{"formula": "Ru4Ge3C", "sg": "R3", "xc": "GW (G0W0@PBE)", "remark": "doubtful: the step to a band edge, which was taken from another method's bands, may not hold here", "calculated E_g^dir [eV]": 0.214}
{"formula": "Na2SiO3 (sodium metasilicate)", "sg": "Cmc21", "case": "+1% biaxial strain in the (010) plane", "xc": "DFT-PBEsol", "remark": "without LO-TO splitting", "highest phonon wavenumber at q = 0 (without LO–TO splitting) [1/cm]": 995}
{"formula": "SnZrS2Se2", "sg": "P-3m1", "xc": "PBE+D3(BJ)", "V/N [A^3/atom]": 23.3}
{"formula": "Cu3PS3", "sg": "R3c", "xc": "DFT-r2SCAN", "E_form [eV per atom]": -0.22}
{"formula": "MgZnSe2", "sg": "P63mc", "case": "+3.6% biaxial strain in the (0001) plane", "xc": "HSE06@PBE", "calculated E_g^dir [eV]": 2.043}
{"formula": "KRbCu2F6", "sg": "Fm-3m", "xc": "DFT-PBEsol", "E_form [eV per atom]": -2.10}
{"formula": "InBi (indium bismuthide)", "sg": "Fm-3m", "xc": "SCAN", "calculated band gap [eV]": 0.00}
{"formula": "Pt3Pd5Si4", "sg": "P3m1", "xc": "DFT-PBEsol", "density ρ [g/cm³]": 11.43, "average nearest-neighbour interatomic distance [angstrom]": 2.426, "length of lattice vector a [angstrom]": 3.953, "lattice parameter c [angstrom]": 13.20, "first-shell ⟨d⟩ at the Pd site [angstrom]": 2.796}
{"formula": "In4GaAlP6", "sg": "Cm", "case": "+1.5% uniaxial strain along [100]", "xc": "DFT-PBEsol", "reciprocal of the direction-averaged inverse hole effective mass [m0]": 0.168, "strain energy per atom [meV/atom]": 1.107, "stress along the uniaxial loading direction (positive for tension) [GPa]": 1.076}
{"formula": "Al4SeS3", "sg": "P-3m1", "case": "P-3m1 order with 0% unlike pairs", "xc": "PBE+D3(BJ)", "E_form [eV per atom]": -0.86}
{"formula": "Sc2Ge2Se5", "sg": "P-3m1", "xc": "GLLB-SC", "reciprocal of the direction-averaged inverse hole effective mass [m0]": 0.449}
{"formula": "Al3BSb2As2", "sg": "Pmm2", "xc": "DFT-PBE", "Voigt–Reuss–Hill shear modulus [GPa]": 36.59, "E_VRH [GPa]": 92.32, "ν_H": 0.262, "Vickers hardness predicted by an empirical model [GPa]": 5.525, "longitudinal wave velocity of the polycrystalline aggregate [km/s]": 5.197, "polycrystalline transverse sound velocity [km/s]": 2.953}
{"formula": "Ba2SrSn3O9", "sg": "P4/mmm", "xc": "DFT-r2SCAN", "V/N [A^3/atom]": 13.9}
{"formula": "Pb2HfRuO6", "sg": "C2/m", "xc": "PW91", "DOS near E_F (about ±0.2 eV) [states/eV per atom]": 0.323, "spin polarization around the Fermi energy [%]": -90.95, "maximum local spin moment [μ_B]": 1.366}
{"formula": "CsCl-type HfOs", "xc": "SCAN", "V/N [A^3/atom]": 16.6, "observed": "volume = 16.99 Å³/atom (diffraction)"}
{"formula": "vacancy-ordered double perovskite cesium hexachlorostannate", "sg": "Fm-3m", "case": "-2% biaxial strain in the (001) plane", "xc": "DFT-PBEsol", "V/N [A^3/atom]": 30.4, "observed": "unstrained Cs2SnCl6 (Fm-3m): volume = 30.97 Å³/atom (diffraction)"}
{"formula": "1T-platinum diselenide", "case": "+1.5% biaxial strain in the (0001) plane", "xc": "PBE+D3(BJ)", "DOS near E_F (about ±0.2 eV) [states/eV per atom]": 0.246, "strain energy per atom [meV/atom]": 5.265, "average of the two in-plane principal stresses (tension taken as positive) [GPa]": 2.837}
{"formula": "tetragonal lead titanate", "sg": "P4mm", "xc": "DFT-PBE", "remark": "doubtful: it relaxed to a cell whose proportions differ from the given one's by over 8%", "V/N [A^3/atom]": 13.9, "observed": "volume = 12.67 Å³/atom (158 K, diffraction)"}
{"formula": "wurtzite gallium phosphide", "case": "-1.5% biaxial strain in the (0001) plane", "xc": "DFT-PBEsol", "static dielectric constant ε_0": 12.1, "observed": "unstrained GaP (zincblende, F-43m): static permittivity = 11.1 (300 K)"}
{"formula": "Sr2ScNbO6", "sg": "I4/m", "case": "+3% uniaxial strain along [100]", "xc": "DFT-r2SCAN", "remark": "doubtful", "reciprocal of the direction-averaged inverse hole effective mass [m0]": 1.977}
{"formula": "InSbSeTe2", "case": "nanosheet, on the lattice of BiSbSeTe2", "xc": "DFT-PBE", "calculated E_g^dir [eV]": 0.913}
{"formula": "Tl3ClBr2", "sg": "P-6m2", "xc": "DFT-PBEsol", "remark": "doubtful: it includes the strain energy of another functional's geometry", "E_form [eV per atom]": -0.89}
{"formula": "LaBO3", "sg": "Pnma", "case": "at 1.5 GPa", "xc": "DFT-HSE06", "calculated band gap [eV]": 6.83}
{"formula": "Li2TlAl", "sg": "Fm-3m", "xc": "DFT-PBEsol", "DOS near E_F (about ±0.2 eV) [states/eV per atom]": 0.297}
{"formula": "SnC (tin carbide)", "sg": "P63mc", "case": "+3% uniaxial strain along [1-100]", "xc": "DFT-PBE", "reciprocal of the direction-averaged inverse hole effective mass [m0]": 0.146, "strain energy per atom [meV/atom]": 9.939, "stress along the uniaxial loading direction (positive for tension) [GPa]": 6.507}
{"formula": "ZrSi2O6", "sg": "C222", "case": "at 3 GPa", "xc": "DFT-PBE", "calculated E_g^dir [eV]": 5.334}
{"formula": "MgZnO2", "sg": "C2/m", "case": "+3% biaxial strain in the (001) plane", "xc": "DFT-PBEsol", "V/N [A^3/atom]": 9.9}
{"formula": "Ta4NiSi", "sg": "P4/mcc", "xc": "DFT-PBE", "maximum local spin moment [μ_B]": 0.000}
{"formula": "Pb2SnTiO6", "sg": "Pmm2", "xc": "MACE-MPA-0 (machine-learned potential)", "E_form [eV per atom]": -2.00}
{"formula": "ScTaO4", "sg": "Cmmm", "xc": "DFT-PBE", "calculated E_g^dir [eV]": 2.674}
{"formula": "tetragonal zinc fluoride", "xc": "DFT-HSE06", "calculated band gap [eV]": 6.05, "observed": "band gap = 7.0 eV"}
{"formula": "Ti3WIrCu5", "sg": "Amm2", "case": "at 8 GPa", "xc": "r²SCAN+rVV10", "DOS near E_F (about ±0.2 eV) [states/eV per atom]": 0.607}